{"compound": "Ruddlesden-Popper O4SnSr2", "space_group": "I4/mmm", "system": "biaxial ε∥ = -0.75%, (001) plane", "method": "GGA-PBE", "calculated E_gap [eV]": 2.64, "experiment": "unstrained O4SnSr2 (Cmce): optical gap 4.6 eV (roughly, at an unstated temperature, by optical absorption)"}
{"compound": "monoclinic CoNiSi4", "space_group": "C2/m", "system": "[010]–[001] shear strain: +2.25%", "method": "GFN1-xTB (tight binding)", "total energy per atom referenced to zero strain [meV atom⁻¹]": 0.449, "tangential stress [GPa]": 0.726}
{"compound": "rock salt CTi", "method": "GGA-PBEsol", "remark": "without LO-TO splitting", "highest optical phonon frequency at Γ [cm^-1]": 541}
{"compound": "InGa2As2Sb", "space_group": "I-4m2", "method": "GGA-PBEsol", "calculated E_gap [eV]": 0.00}
{"compound": "trigonal Ge2SbTe5Y", "space_group": "P3m1", "system": "P3m1 site ordering, fraction of unlike pairs = 10%", "method": "GGA-PBEsol", "electronic density of states near the Fermi level (within about 0.4 eV) [states/eV per atom]": 0.514}
{"compound": "rhombohedral BiSb3Te6", "space_group": "R3m", "system": "-2.4% [1-100] uniaxial strain", "method": "PET-MAD-S 1.6+D3(BJ) (machine-learned potential)", "V/N [Å³ per atom]": 33.1}
{"compound": "LiGa3", "space_group": "Pm-3m", "method": "rev-vdW-DF2", "Poisson's ratio (Hill)": 0.327, "polycrystalline longitudinal elastic wave velocity vl [km/s]": 3.631, "vt (polycrystal) [km/s]": 1.841, "ΘD (elastic) [K]": 240.8}
{"compound": "hexagonal Mn6ScSn6", "space_group": "P6/mmm", "method": "GGA-PBE", "magnetic moment per atom [Bohr magnetons per atom]": 0.99}
{"compound": "LaLuTa2O8", "space_group": "C2", "system": "-1% biaxial strain in the (001) plane", "method": "r²SCAN", "calculated E_gap [eV]": 4.45}
{"compound": "monoclinic ordered Zr0.4Ti0.6N", "space_group": "C2/m", "system": "at 3 GPa", "method": "MACE-MPA-0 (machine-learned potential)", "V/N [Å³ per atom]": 10.6}
{"compound": "hexagonal ordered W0.5Mo0.5S2", "space_group": "P-6m2", "system": "biaxial ε∥ = -2%, (0001) plane", "method": "PBE+D3(BJ)", "out-of-plane strain ε⊥ for the (0001) orientation [%]": 0.677}
{"compound": "rhombohedral CoIrNi2Si8", "space_group": "R-3m", "method": "GFN1-xTB (tight binding)", "V/N [Å³ per atom]": 14.9}